compound	space group	system	method	atomic volume [Å³/atom]	experimental value
trigonal CuNi2Sc3	P-3m1, #164	-	HSE	16.2	-
3C-SiC	-	-	MEAM (force field)	10.4	volume 10.35 Å³/atom (diffraction)
monoclinic In3PAsSb	Pm, #6	-1.2% uniaxial strain along [100]	GGA-PBEsol	29.1	-
rhombohedral AuYO3	R-3c, #167	-	GGA-PBEsol	12.7	-
CrCo3Sb4	P-3m1	spins parallel	DFT-LDA	16.7	-
trigonal AlGa3TeSe3	P3m1, #156	+1.5% biaxial strain in the (0001) plane	rev-vdW-DF2	27.0	-
LaTaP2	R-3m	-	AM05	19.9	-
HgGaSbS	R3m	-	r²SCAN	27.6	-
orthorhombic BaKI2Br	Pmmm, #47	at 1.5 GPa, started as Pmmm	GGA-PBEsol	44.9	-
tetragonal MgC2	P4_2/mnm, #136	+1.5% biaxial strain in the (110) plane	HSE	13.0	-
Pt2Al	Pmma	-	GGA-PBEsol	14.4	-
orthorhombic tridymite (SiO2)	C222_1, #20	+1.6% biaxial strain in the (010) plane	GGA-PBEsol	15.7	unstrained SiO2 (C2221): volume 15.08 Å³/atom (diffraction)
orthorhombic Au2Ta	Immm, #71	-	r²SCAN	17.2	-
trigonal FeMn2Ba3O9	P3m1, #156	+0.75% biaxial strain in the (0001) plane	r²SCAN	12.4	-
tetragonal HfGe2	I4/mmm, #139	-	vdW-DF3-opt2	17.7	HfGe2 (Cmcm): volume 18.03 Å³/atom (diffraction)
rhombohedral ordered WS1.5Se0.5	R3m, #160	-3.6% biaxial strain in the (0001) plane	PET-MAD-S 1.6+D3(BJ) (machine-learned potential)	17.5	-